Calculated properties

1. Cd2GeTe4 (I-4): SevenNet-l3i5 (machine-learned potential) shear modulus (VRH average) 11.84 GPa, isotropic Young's modulus in the Voigt–Reuss–Hill (VRH) scheme 30.32 GPa, C$_{11}$ 36.01 GPa, C$_{12}$ 21.04 GPa, C$_{13}$ 17.03 GPa, C$_{33}$ 27.86 GPa
2. Mo2RuIr5Al4 (I4/mmm), -0.8% uniaxial strain along [100]: r²SCAN DOS within ~0.4 eV of E$_{F}$ 0.288 states/eV per atom, energy difference ΔE with respect to the unstrained lattice 1.040 meV atom⁻¹, tension-positive uniaxial stress -3.004 GPa
3. B$_{3}$NP$_{2}$ (Imm2, no. 44), uniaxial strain ε = +3.6% along [001]: r²SCAN average volume per atom 9.8 Å³/atom
4. AgCuHgSnTe4 (I-4), at 6 GPa: GGA-PBEsol (remark: without LO-TO splitting) highest Γ-point phonon frequency 220 cm⁻¹
5. ordered Cs$_{0.25}$K$_{0.25}$Rb$_{0.5}$MgBi (I4mm, no. 107): PET-OMat-S (machine-learned potential) shear modulus (VRH average) 10.15 GPa, isotropic Young's modulus in the Voigt–Reuss–Hill (VRH) scheme 25.26 GPa, C$_{11}$ 37.83 GPa, C$_{12}$ 9.01 GPa, C$_{13}$ 9.55 GPa, C$_{33}$ 21.25 GPa
6. AuSn$_{2}$ (Pnnm, no. 58), ε$_{biax}$ = +3% in the (010) plane: GGA-PBEsol lowest ω$_{opt}$(Γ) (< 0 if imaginary) 40.95 cm⁻¹
7. Cs$_{2}$KYNb$_{2}$O$_{8}$ (P3m1, no. 156): GGA-PBEsol (remark: doubtful) directionally averaged hole effective mass (harmonic mean) 3.328 m_0
8. ordered In$_{0.5}$Ga$_{0.5}$Se (R3m, no. 160), at the lattice parameters of InAlSe$_{2}$: GGA-PBEsol DOS within ~0.2 eV of E$_{F}$ 0.221 states/eV per atom, average v$_{F}$ 5.850 10⁵ m/s
9. ordered PbGe$_{0.5}$Sn$_{0.5}$ (P3m1, no. 156), ε$_{biax}$ = -1.6% in the (0001) plane: HSE03 average volume per atom 34.4 Å³/atom
10. TiCoSi (P$\bar{6}$2m, no. 189), uniaxial strain ε = +2.4% along [11$\bar{2}$0]: rSCAN DOS within ~0.2 eV of E$_{F}$ 0.715 states/eV per atom
11. RhAgCu2 (Fm-3m): PET-MAD-S 1.6 (machine-learned potential) lowest ω$_{opt}$(Γ) (< 0 if imaginary) 156.8 cm⁻¹
12. NiAl$_{4}$Sn (P4/mmm, no. 123): LDA average volume per atom 17.8 Å³/atom
13. Ta$_{2}$NbCN$_{2}$ (Cm, no. 8): PET-MAD-S 1.6 (machine-learned potential) (remark: without LO-TO splitting) highest Γ-point phonon frequency 655 cm⁻¹
14. Ba2CuNiO4 (C2/m): TASK net magnetic moment μ 0.12 μB/atom
15. CuPdAg4 (Pmmm): HSE06 ΔH$_{f}$ -0.03 eV per atom
16. CaCu$_{2}$Sn$_{2}$ (C2/m, no. 12), -1.5% axial strain along [001] at fixed cross-section: r²SCAN (remark: without LO-TO splitting) highest Γ-point phonon frequency 226 cm⁻¹
17. MgCN$_{2}$ (R$\bar{3}$m, no. 166), [11$\bar{2}$0], [1$\bar{1}$00] shear strain component = +2.25%: PBE0 calculated minimum direct band gap 6.580 eV, energy difference ΔE with respect to the unstrained lattice 0.909 meV atom⁻¹, shearing stress 1.186 GPa
18. ordered CaHf$_{0.5}$Zr$_{1.5}$Ir$_{2}$ (C222, no. 21): PET-OMAD-S (machine-learned potential) bulk elastic modulus 124 GPa
19. AlGaSe$_{5}$ (I$\bar{4}$, no. 82): r²SCAN average electronic part of the relative permittivity 8.644, static refractive index n(0) averaged over directions 2.940
20. Co$_{4}$AlIn$_{2}$Ge (Pmmm, no. 47), ε$_{biax}$ = +1.5% in the (001) plane: r²SCAN DOS within ~0.2 eV of E$_{F}$ 0.436 states/eV per atom, spin polarisation near the Fermi level -4.48 %, largest on-site spin moment 0.962 μ_B, energy difference ΔE with respect to the unstrained lattice 5.201 meV atom⁻¹, half-trace of the in-plane stress tensor (compression negative) 3.880 GPa
21. Ba$_{2}$CaZn$_{3}$O$_{3}$S$_{3}$ (R3, no. 146): MACE-MPA-0 (machine-learned potential) average volume per atom 20.5 Å³/atom
22. Ca$_{2}$PN$_{3}$ (Cmc2$_{1}$, no. 36): GGA-PBEsol (remark: without LO-TO splitting) highest Γ-point phonon frequency 983 cm⁻¹
23. α-CuGaO$_{2}$: GGA-PBEsol calculated E$_{gap}$ 0.93 eV; vs experimental value: band gap = 2.55 eV (powder, optical absorption)
24. FrCs$_{3}$Br$_{4}$ (Cmmm, no. 65): HSEsol calculated E$_{gap}$ 5.29 eV
25. Bi2S2Se (R-3m), +1.6% uniaxial strain along [1-100]: r²SCAN+D3(BJ) energy difference ΔE with respect to the unstrained lattice 1.468 meV atom⁻¹, tension-positive uniaxial stress 1.105 GPa
26. HgHfN$_{2}$ (R$\bar{3}$m, no. 166): SOGGA electron effective mass m* 0.38 m_0
27. PdCuZnAl (F$\bar{4}$3m, no. 216): HSE06 ΔH$_{f}$ -0.55 eV per atom
28. CsCdAs (C2/m, no. 12): r²SCAN+D3(BJ) (remark: doubtful) directionally averaged hole effective mass (harmonic mean) 0.410 m_0
29. Au3Cu (I4/mmm): EAM (force field) (remark: without LO-TO splitting) highest Γ-point phonon frequency 154 cm⁻¹
30. PdNi$_{2}$Cd$_{3}$ (P4/mmm, no. 123): r²SCAN+rVV10 average volume per atom 15.2 Å³/atom
31. Sr$_{2}$AsI (R$\bar{3}$m, no. 166), uniaxial strain ε = +1.5% along [1$\bar{1}$00]: TASK calculated E$_{gap}$ 2.69 eV
32. monoclinic InAlBAs3 (Cm): r²SCAN average volume per atom 21.1 Å³/atom